Calculations on 1T-TiSe2 (P-3m1) (-1.5% uniaxial strain along [1-100]) with r2SCAN+D3(BJ) yield a ⟨ε<sub>⊥</sub>⟩ of 0.358 %.
With MS1, we obtain for LaNaK<sub>2</sub>F<sub>6</sub> (P4/mcc, tetragonal) an electron effective mass of 0.58 mₑ.
Calculations on Si<sub>2</sub>S<sub>3</sub> (R-3, rhombohedral) (on the lattice of Ge2S3) with HSE06 yield a computed smallest direct gap of 1.142 eV.
With MACE-MPA-0 (machine-learned potential), we obtain for Hf<sub>5</sub>CN<sub>4</sub> (R-3m, rhombohedral) a B<sub>0</sub> of 274 GPa.
With r2SCAN, we obtain for AuAg<sub>2</sub>RbSe<sub>2</sub> (C2/m, monoclinic) an average volume per atom of 31 Å³/atom.
With r2SCAN+D3(BJ), we obtain for AsSb (Fm-3m) a formation energy per atom of 0.1 eV per atom.
With r2SCAN+rVV10, we obtain for PtCo<sub>2</sub>PdGe<sub>2</sub> (P3m1, trigonal) a density of states within about 0.2 eV of the Fermi energy of 0.698 states/eV per atom.
With PBEsol, we obtain for AgCo<sub>2</sub>Hf<sub>2</sub> (P4/mbm, tetragonal) (remark: without LO-TO splitting) a highest-frequency Γ mode without LO–TO splitting of 245 cm⁻¹.
Calculations on Cu<sub>7</sub>Rh (P-6m2, hexagonal) (at 10 GPa) with PBEsol yield an average volume per atom of 12 Å³/atom.
With r2SCAN, we obtain for ordered ZnS<sub>0.5</sub>Se<sub>0.5</sub> (Cm, monoclinic) (-0.5% uniaxial strain along [100]) an electron effective mass of 0.16 mₑ.
Calculations on Ni<sub>5</sub>Co<sub>5</sub>Fe<sub>2</sub> (C2/m, monoclinic) with PET-OMat-S (machine-learned potential) yield a formation energy per atom of 0.0 eV per atom.
With PBEsol, we obtain for CuCd<sub>6</sub> (R-3, rhombohedral) (remark: doubtful: it relaxed to a cell whose proportions differ from the given one's by over 8%) an average volume per atom of 19 Å³/atom.
Calculations on Mn<sub>2</sub>NbHf (P4/mmm, tetragonal) with PBEsol yield an a-axis lattice constant of 3.065 Å, a cell parameter along the c axis of 6.146 Å, a crystallographic density D<sub>x</sub> of 10.96 g/cm³ and an average distance from each atom to its closest neighbor of 2.638 Å.
When Rb2O (Fm-3m) is measured, the volume is 25.52 Å³/atom (diffraction). With PBEsol, we obtain for Rb<sub>2</sub>O (rubidium oxide) (Pnma, orthorhombic) an average volume per atom of 23 Å³/atom.
With r2SCAN+rVV10, we obtain for W2Mo3Ni (Cm) a formation energy per atom of 0.3 eV per atom.
As measured, CsPbBr3 (Pm-3m) has a volume of 40.45 Å³/atom (diffraction). With r2SCAN, we obtain for cubic cesium lead bromide an average volume per atom of 42 Å³/atom.